Within r2SCAN+D3(BJ), chloroaniline (space group P2$_1$/m, No. 11) is found to have a volume of 10.6 Å³/atom.
Within r2SCAN, IrCo$_3$Ni (space group Imm2, No. 44) (-1% biaxial strain in the (010) plane) is found to have a volume of 11.5 Å³/atom.
Within SCAN, Sr2ScAuO6 (space group Fm-3m) (at 3 GPa) is found to have a volume of 12.7 Å³/atom.
Mg$_2$Pb$_3$GeSn$_2$Se$_8$ (space group C2/m, No. 12) was studied in PBEsol, where its volume equals 25.2 Å³/atom.
Within PBEsol, Gd$_3$Te$_2$F$_4$ (space group I4/mmm, No. 139) is found to have a volume of 19.0 Å³/atom.
Experiment gives unstrained Al2Cu (I4/mcm) a volume of 14.96 Å³/atom (diffraction). θ-Al$_2$Cu (-2.25% uniaxial strain along [100]) was studied in r2SCAN, where its volume equals 14.3 Å³/atom.
MgHgZn2TeSe3 (space group Cm) (+3% biaxial strain in the (001) plane) was studied in HSE06, where its volume equals 27.4 Å³/atom.
HfNiSi$_3$ (space group P2/m, No. 10) (-1.6% biaxial strain in the (100) plane) was studied in PBEsol, where its volume equals 14.3 Å³/atom.
Within r2SCAN, In$_2$Ga$_3$AlAs$_6$ (space group P1, No. 1) (C2 order with 43% unlike pairs) is found to have a volume of 24.5 Å³/atom.
Within HSE06, Zr$_6$CBi (space group R$\bar{3}$, No. 148) is found to have a volume of 21.3 Å³/atom.
La3YLu2O9 (space group P3m1) (+1.5% uniaxial strain along [0001]) was studied in HSE06, where its volume equals 14.8 Å³/atom.
In experiments on CdTiO3 (Pna21), the volume is 11.03 Å³/atom (diffraction). Within MACE-MPA-0+D3(BJ) (machine-learned potential), orthorhombic cadmium titanate (space group Pnma, No. 62) is found to have a volume of 11.1 Å³/atom.